When GeSi4C5 in I-4 is calculated with mBJ, the direction-averaged hole mass m_h (harmonic mean) is 0.492 m_e.
We ran DFT (r2SCAN) on titanium arsenide (TiAs) in P63/mmc and found that its volume is 17 Å³ per atom.
We ran rigid-ion Morse (force field) on Al4ZrSiO10 in Amm2 and found that its Voigt–Reuss–Hill shear modulus is 67.00 GPa, its VRH-averaged elastic modulus E is 181.7 GPa, its highest phonon frequency at q = 0 for the cell used in the calculation is 1062 1/cm, its ν_VRH is 0.356, its polycrystalline longitudinal sound velocity is 8.739 km s⁻¹ and its speed of sound (shear waves, polycrystal) is 4.132 km s⁻¹.
We ran r2SCAN+SOC on Y2SiTe in P4/mmm and found that its electronic DOS in a window of about ±0.2 eV centered on the Fermi energy is 0.222 states/eV per atom and its average Fermi velocity is 5.091 10⁵ m/s.
We ran DFT-PBEsol on wurtzite MgSe in P63mc (-0.75% biaxial strain in the (11-20) plane) and found that its frequency of the lowest Γ-point optical mode (negative values denote imaginary frequencies) is 53.28 1/cm, its average high-frequency dielectric constant is 4.757 and its zero-frequency electronic refractive index (directional average) is 2.181. Experimentally, unstrained MgSe (rock salt, Fm-3m) has a refractive index of 2.44 (at 589 nm). Experimentally, unstrained MgSe (rock-salt, Fm-3m) has an electronic permittivity of 5.95.
We ran DFT (LDA) on CsTl2I3 in P-3m1 and found that its c13 is 21.70 GPa, its c33 is 26.69 GPa, its c44 is 18.84 GPa, its ν_VRH is 0.346, its polycrystalline longitudinal sound velocity is 2.352 km s⁻¹ and its speed of sound (shear waves, polycrystal) is 1.141 km s⁻¹.
We ran MS1 on LiRh2NiC in P4/mmm and found that its calculated energy band gap is 0.0 eV.
When ZrTi3N2 in Imma (pressure: 2 GPa) is calculated with PET-OMat-S (machine-learned potential), the volume is 13 Å³ per atom.
We ran PBEsol on HSE06 bands + SOC on ZnSiN2 in R3m (at 15 GPa) (remark: doubtful) and found that its hole mobility μ_h at 300 K (averaged over directions) is 60.09 cm² V⁻¹ s⁻¹, its mobility of holes parallel to the basal plane at T = 300 K is 82.43 cm² V⁻¹ s⁻¹ and its hole mobility μ_h along [001] at 300 K is 15.40 cm² V⁻¹ s⁻¹.
We ran r2SCAN+D3(BJ) on Bi2S2Te in C2/m (+0.75% uniaxial strain along [100]) and found that its frequency of the lowest Γ-point optical mode (negative values denote imaginary frequencies) is 44.04 1/cm.
When TaNbAu2 in P4/mmm is calculated with MS0, the volume is 17 Å³ per atom.
When Sr2Li3Al4Si in P-4m2 is calculated with DFT (LDA), the electronic DOS in a window of about ±0.2 eV centered on the Fermi energy is 0.433 states/eV per atom.
When tetragonal zirconia is calculated with DFT (r2SCAN), the volume is 11 Å³ per atom. In experiments on it, the volume is 11.13 Å³/atom (diffraction).
We ran DFT (r2SCAN) on MgLu2O4 in Imma and found that its electron band mass is 0.39 m_e.
When cobalt digermanide (CoGe2) in Cmce ((100)-plane biaxial strain: -1.5%) is calculated with vdW-DF3-opt2, the calculated energy band gap is 0.0 eV. As measured, unstrained CoGe2 (phase not stated) has a band gap of 0 eV (metallic, no gap).
When ZrPtSe2Te2 in Pm is calculated with DFT (r2SCAN), the electronic DOS in a window of about ±0.4 eV centered on the Fermi energy is 0.166 states/eV per atom.
When SiSnO4 in P21/c is calculated with rVV10, the calculated minimum direct energy gap is 2.211 eV.
We ran DD-r2SCANH+SOC on BaMgAsBr in P4/nmm ((110)-plane biaxial strain: -2%) and found that its calculated energy band gap is 2.2 eV.
When Y2IrIn in P4/mmm is calculated with PET-OMAD-S (machine-learned potential), the E_form is -0.7 eV/atom.
We ran HSEsol on infinite-layer SrCuO2 in P4/mmm (+2.25% uniaxial strain along [100]) and found that its electronic DOS in a window of about ±0.2 eV centered on the Fermi energy is 0.139 states/eV per atom, its E(ε) − E(0) is 3.766 meV per atom and its uniaxial stress (tension positive) is 4.117 GPa.
We ran DFT (LDA) on Sn3Ge8Si in P3m1 and found that its frequency of the lowest Γ-point optical mode (negative values denote imaginary frequencies) is 34.28 1/cm.
We ran SCAN+rVV10 on Ba2ZnIn in Fm-3m and found that its E_form is -0.4 eV/atom.
When Bi2TiO5 in Cmc21 is calculated with hybrid DFT (HSE06), the calculated minimum direct energy gap is 3.894 eV.
When SrCa2NSb in P4/mmm is calculated with PET-OMAD-S+D3(BJ) (machine-learned potential), the frequency of the lowest Γ-point optical mode (negative values denote imaginary frequencies) is 84.61 1/cm.